Simulation summary

r²SCAN gives Rb3FeO3 (C2/m) a compression modulus of 40 GPa.
r2SCAN+U predicts that Fe2O(BO3) (P21/c) has a compression modulus of 155 GPa.
r²SCAN gives Zr5Si3N (P63/mcm) a compression modulus of 158 GPa.
r2SCAN+rVV10 gives Rb2Te2 (P-62m) a compression modulus of 14 GPa.
r2SCAN+rVV10 predicts that wolframite-type indium tantalate has a compression modulus of 193 GPa. In the lab, it shows a bulk modulus of 179 GPa (wolframite).
r²SCAN predicts that Fe6CoGe (P4/mmm) has a compression modulus of 165 GPa.
r²SCAN predicts that YPtGa (Pnma) has a compression modulus of 122 GPa.
r2SCAN+rVV10 predicts that KSrPO4 (Pnma) has a compression modulus of 74 GPa. Measurements on KSrPO4 (Pnma) find a bulk modulus of 60 GPa (orthorhombic, high-pressure powder XRD).
r2SCAN+rVV10 gives Sc3As2S (Immm) a compression modulus of 98 GPa.
GGA-PBEsol predicts that antiperovskite Cr3GaN (Pm-3m) has a compression modulus of 262 GPa.
r²SCAN gives Zr4N (Cmce) a compression modulus of 118 GPa.
r²SCAN predicts that Zr3As (P42/n) has a compression modulus of 124 GPa.
r²SCAN predicts that La2Pd4Si3P (P4mm) has a compression modulus of 129 GPa.
r²SCAN gives Hf3Cu4Si2 (P-62m) a compression modulus of 160 GPa.
r²SCAN gives Ca2Pt7HgP3 (I-4m2) a compression modulus of 161 GPa.
r²SCAN gives Ti4Cd3 (I4/mmm) a compression modulus of 95 GPa.
r2SCAN+U predicts that rhombohedral cuprous ferrite has a compression modulus of 159 GPa. In experiments on CuFeO2 (R-3m), the bulk modulus is 156 GPa (delafossite, powder, 3rd-order Birch-Murnaghan fit, high-pressure XRD).
r2SCAN+rVV10 predicts that CuGa3As2Se2 (P-4m2) has a compression modulus of 74 GPa.
r²SCAN predicts that Hf3C2O (Immm) has a compression modulus of 236 GPa.
r²SCAN predicts that Ca5NbN5 (Pbcm) has a compression modulus of 92 GPa.
r2SCAN+rVV10 predicts that LiGaTeS (Pna21) has a compression modulus of 39 GPa.
r²SCAN gives Na2La2TiW2O12 (R-3) (NSP calculation) a compression modulus of 101 GPa.
r2SCAN+rVV10 gives Re3N (P-6m2) a compression modulus of 425 GPa. In the lab, Re3N (P-6m2) shows a bulk modulus of 395 GPa (hexagonal, powder, experimental bulk modulus from cited work).
r²SCAN gives LiMgInO3 (Imm2) a compression modulus of 139 GPa.
r²SCAN predicts that YGaTeO6 (P-31c) has a compression modulus of 161 GPa.
r²SCAN gives olivine-type Mn2SiS4 (Pnma) a compression modulus of 61 GPa.
r²SCAN gives TlCuZrSe3 (Cmcm) a compression modulus of 41 GPa.
r2SCAN+U+rVV10 predicts that trirutile Cr2WO6 has a compression modulus of 239 GPa.
r²SCAN gives double perovskite Sr2GdRuO6 a compression modulus of 146 GPa.
r2SCAN+rVV10 gives rubidium aluminate (RbAlO2) (Fd-3m) a compression modulus of 103 GPa.
r²SCAN gives Y2InSn3 (Amm2) a compression modulus of 61 GPa.
GGA-PBEsol gives Ti3GaC4 (Pm-3m) a compression modulus of 241 GPa.